Calculations on tetragonal CuNiZr₄ (I422, tetragonal) with DFT (r2SCAN) yield a calculated density of 7.231 g cm⁻³, an average nearest-neighbor distance of 2.721 Å, a unit-cell edge length a of 6.570 Å, a lattice parameter c of 5.184 Å and a mean distance d_avg of the 10 nearest atoms from the Ni site of 2.747 Å. With rev-vdW-DF2, we obtain for trigonal CrSeS (P3m1, trigonal) (on the lattice of VSeS) a magnetic moment of 0.7 μ_B/atom. With DFT (r2SCAN), we obtain for La4Ni3O8 (I4/mmm) (at 4 GPa) a cell volume per atom of 13 Å³ per atom. Experiment gives La4Ni3O8 (I4/mmm) at ambient pressure a volume of 13.72 Å³/atom (diffraction). Calculations on trigonal Sc₂C (P3̄m1, trigonal) (-0.75% biaxial strain in the (0001) plane) with DFT (LDA) yield a cell volume per atom of 17 Å³ per atom.